We ran r²SCAN+rVV10 on NaCdCl3 in Pnma and found that its ΔHf is -1.65 eV atom⁻¹.
When Sn2Tl2S3 in C2/c, no. 15 is calculated with HSE, the ΔHf is -0.42 eV atom⁻¹.
We ran r²SCAN+rVV10 on In2Ba2Se5 in Pbca, no. 61 and found that its ΔHf is -1.52 eV atom⁻¹.
When MgZn4O5 in Cm is calculated with HSE, the ΔHf is -1.78 eV atom⁻¹.
We ran r²SCAN+U on CaB2O4 in P21/c, no. 14 and found that its ΔHf is -2.99 eV atom⁻¹. As measured, CaB2O4 (orthorhombic, Pbcn) has a formation enthalpy of -2031 kJ/mol, or -3.007 eV/atom.
When D023 InPd3 is calculated with r²SCAN, the ΔHf is -0.50 eV atom⁻¹.
We ran r²SCAN+U on Mg2CoV2O8 in Cmce and found that its ΔHf is -2.49 eV atom⁻¹.
When NbSe2I2 in C2/m, no. 12 is calculated with r²SCAN+rVV10, the ΔHf is -0.68 eV atom⁻¹.
When Ga3Ta5 in I4/mcm, no. 140 is calculated with r²SCAN, the ΔHf is -0.33 eV atom⁻¹. Measurements on it find a formation enthalpy of -226.4 kJ/mol (powder, direct synthesis calorimetry at 1373 K).
We ran r²SCAN+rVV10 on WK2Se4 in Pnma, no. 62 and found that its ΔHf is -0.95 eV atom⁻¹.
We ran r²SCAN on CoSr2O3 in Immm, no. 71 and found that its ΔHf is -2.39 eV atom⁻¹.
We ran r²SCAN+rVV10 on SnP2S6 in R3, no. 146 and found that its ΔHf is -0.37 eV atom⁻¹.
We ran r²SCAN on CaCo2Si3 in Cmcm and found that its ΔHf is -0.51 eV atom⁻¹.
We ran r²SCAN on Sc2InTe in P63/mmc and found that its ΔHf is -0.80 eV atom⁻¹.
We ran HSE on GaCdSbTe in Pmn21, no. 31 and found that its ΔHf is -0.39 eV atom⁻¹.
We ran r²SCAN on CeMg2Rh in Cmcm and found that its ΔHf is -0.44 eV atom⁻¹.